PBEsol predicts that TlZnLa (P63/mmc) has a lattice constant a of 4.744 Å, a lattice constant c of 7.736 Å, a density of 9.000 g/cm³ and a mean distance to the nearest neighbour of 2.944 Å.
r2SCAN+D3(BJ) gives AlB3N4 (P-6m2) a lattice constant a of 2.695 Å, a lattice constant c of 13.58 Å, a density of 2.244 g/cm³, a mean distance to the nearest neighbour of 1.556 Å, a shortest distance from B to its first shell of neighbours of 1.556 Å and a longest distance from B to its first shell of neighbours of 1.556 Å.
PBE predicts that BaSrRu2O6 (Imm2) has a lattice constant a of 5.663 Å, a lattice constant b of 7.997 Å, a lattice constant c of 5.704 Å, a density of 6.726 g/cm³, a mean distance to the nearest neighbour of 2.132 Å and a shortest distance from Ru to its first shell of neighbours of 2.010 Å.
PBE gives a nanosheet of Ge2PBr a lattice constant a of 3.780 Å, a lattice constant b of 4.611 Å, a mean distance to the nearest neighbour of 2.505 Å, a height between the outermost atoms of 8.652 Å, a shortest distance from P to its first shell of neighbours of 2.422 Å and a longest distance from P to its first shell of neighbours of 2.492 Å.
r2SCAN predicts that HgZnMgTe3 (Imm2) (biaxially strained by +1% in the (001) plane) has a lattice constant a of 4.550 Å, a lattice constant b of 4.566 Å, a lattice constant c of 18.92 Å, a density of 5.686 g/cm³, a mean distance to the nearest neighbour of 2.744 Å and a shortest distance from Hg to its first shell of neighbours of 2.833 Å.
PBEsol gives rock-salt MnO (Fm-3m) (remark: not the ground state) a lattice constant a of 4.342 Å, a density of 5.756 g/cm³ and a mean distance to the nearest neighbour of 2.171 Å. In experiments on MnO (Fm-3m), a = 4.43 Å (rock salt, powder, 293 K, paramagnetic) and the density is 5.365 g/cm³ (manganosite, periclase group).
PBE gives RuNiGe2 (P21) (at 4 GPa) a lattice constant a of 4.727 Å, a lattice constant b of 4.789 Å, a lattice constant c of 4.768 Å, a density of 9.386 g/cm³, a mean distance to the nearest neighbour of 2.440 Å and a shortest distance from Ru to its first shell of neighbours of 2.448 Å.
PBE+D3(BJ) gives Al2B2N3As (R3m) a lattice constant a of 2.753 Å, a lattice constant c of 37.14 Å, a density of 3.934 g/cm³, a mean distance to the nearest neighbour of 1.744 Å, a shortest distance from As to its first shell of neighbours of 2.177 Å and a longest distance from As to its first shell of neighbours of 2.177 Å.
PBE gives Cr2CN (P-6m2) a lattice constant a of 2.697 Å, a lattice constant c of 10.40 Å, a density of 6.591 g/cm³, a mean distance to the nearest neighbour of 2.023 Å, a shortest distance from C to its first shell of neighbours of 2.032 Å and a longest distance from C to its first shell of neighbours of 2.032 Å.
PBE predicts that AgK5S3 (P-62m) (biaxially strained by +1.5% in the (0001) plane) has a lattice constant a of 8.706 Å, a lattice constant c of 4.735 Å, a density of 2.135 g/cm³, a mean distance to the nearest neighbour of 2.920 Å, a shortest distance from S to its first shell of neighbours of 2.543 Å and a longest distance from S to its first shell of neighbours of 2.543 Å.
PBEsol predicts that NbTa4HfC6 (P3m1) has a lattice constant a of 3.160 Å, a lattice constant c of 15.48 Å, a density of 13.24 g/cm³ and a mean distance to the nearest neighbour of 2.226 Å.
PBEsol gives AlCuTe2 (P3m1) (biaxially strained by -3% in the (0001) plane) a lattice constant a of 4.107 Å, a lattice constant c of 7.093 Å, a density of 5.541 g/cm³, a mean distance to the nearest neighbour of 2.521 Å, a shortest distance from Al to its first shell of neighbours of 2.549 Å and a longest distance from Al to its first shell of neighbours of 2.679 Å. In the lab, unstrained AlCuTe2 (chalcopyrite, I-42d) shows a density of 5.5 g/cm³.
PBEsol gives a sheet of NbWS2Se2 a lattice constant a of 3.287 Å, a lattice constant b of 5.704 Å, a mean distance to the nearest neighbour of 2.461 Å, a height between the outermost atoms of 3.380 Å, a shortest distance from Se to its first shell of neighbours of 2.539 Å and a longest distance from Se to its first shell of neighbours of 2.563 Å.
PBEsol gives BaPO3 (P21/c) (uniaxial strain ∥ [100]: -1.5%) a lattice constant a of 6.086 Å, a lattice constant b of 6.819 Å, a lattice constant c of 9.928 Å, a density of 4.127 g/cm³, a mean distance to the nearest neighbour of 1.774 Å and a shortest distance from Ba to its first shell of neighbours of 2.702 Å.
PBEsol predicts that Ba2BiSbO6 (R-3) has a lattice constant a of 6.081 Å, a lattice constant c of 14.68 Å, a density of 7.431 g/cm³ and a mean distance to the nearest neighbour of 2.188 Å. In experiments on it, a = 6.059, c = 14.781 Å (diffraction).
r2SCAN gives D023 Al3Zr a lattice constant a of 3.998 Å, a lattice constant c of 17.22 Å, a density of 4.155 g/cm³, a mean distance to the nearest neighbour of 2.828 Å, a shortest distance from Zr to its first shell of neighbours of 2.829 Å and a longest distance from Zr to its first shell of neighbours of 3.017 Å. In the lab, it shows a = 4.007, c = 17.286 Å (D0_23) and a density of 4.1 g/cm³ (tetragonal).
PBE gives Ta2O5 (I4/mmm) a lattice constant a of 5.292 Å, a lattice constant c of 9.628 Å, a density of 5.443 g/cm³ and a mean distance to the nearest neighbour of 1.922 Å. In the lab, Ta2O5 (rhombic) shows a density of 8.2 g/cm³.
PBE predicts that MgCdZn2O4 (Pm) has a lattice constant a of 5.427 Å, a lattice constant b of 3.362 Å, a lattice constant c of 5.880 Å, a density of 5.131 g/cm³, a mean distance to the nearest neighbour of 2.020 Å and a β of the conventional cell of 90.22 °.
r2SCAN+D3(BJ) predicts that Al2Ge4O11 (P-1) (uniaxial strain ∥ [010]: -1%) has a lattice constant a of 5.285 Å, a lattice constant b of 5.246 Å, a lattice constant c of 9.466 Å, a density of 3.795 g/cm³, a mean distance to the nearest neighbour of 1.736 Å and a shortest distance from O to its first shell of neighbours of 1.684 Å.
PBE+U predicts that FePb2B2O6 (P21/c) has a lattice constant a of 5.723 Å, a lattice constant b of 9.193 Å, a lattice constant c of 6.380 Å and a β of the conventional cell of 115.5 °.
PBEsol predicts that Ni2PF (R-3m) has a lattice constant a of 2.823 Å, a lattice constant c of 18.70 Å, a density of 6.460 g/cm³ and a mean distance to the nearest neighbour of 2.232 Å.
PBE+D3(BJ) predicts that CdCl2 (R-3m) has a lattice constant a of 3.858 Å, a lattice constant c of 17.46 Å, a density of 4.057 g/cm³, a mean distance to the nearest neighbour of 2.655 Å and a shortest distance from Cd to another atom of 2.655 Å. Experiment gives CdCl2 (R-3m) a = 3.854 Å (CdCl2 type) and a density of 4.047 g/cm³ (298 K, specific gravity).
PBEsol gives AlIn4Sb5 (Imm2) (external pressure of 1.5 GPa) a lattice constant a of 4.527 Å, a lattice constant b of 22.56 Å, a lattice constant c of 6.357 Å, a density of 5.603 g/cm³, a mean distance to the nearest neighbour of 2.732 Å and a shortest distance from In to its first shell of neighbours of 2.783 Å.
PBE predicts that TbFe2RhGe2 (Cmmm) has a lattice constant a of 5.177 Å, a lattice constant b of 9.610 Å and a lattice constant c of 3.800 Å.